Simulation summary

crystal & space group & case & method & remark & E$_{vac}$ − E$_{VBM}$ [eV] & observed \\
\hline
(100)-oriented ordered Sn$_{0.5}$Ge$_{0.5}$O$_2$ surface & Cmmm, no. 65 & 13.1 Å film & DFT-PBE & - & 7.94 & - \\
rhombohedral Sb2Se3 & R-3m & sheet, 3 layers & DFT (LDA) & - & 5.36 & Sb2Se3 (orthorhombic, Pbnm setting, Pnma): ionisation energy 5.13 eV ((100) face, XPS valence band edge and secondary electron cut-off) \\
MoSTe & - & P substituting for S in a sheet, 8.33% P & DFT-PBEsol & doubtful & 4.39 & - \\
(100)-oriented theta-aluminum oxide surface & C2/m, no. 12 & 11.6 Å film & DFT-PBE & - & 6.93 & - \\